Benchmark for Cs3Mo2Br9 (P63/mmc)

Volume: calculated: r2SCAN+U+rVV10 33.52 Å³/atom; r2SCAN+rVV10 32.75 Å³/atom | expt.: 33.06 Å³/atom (diffraction)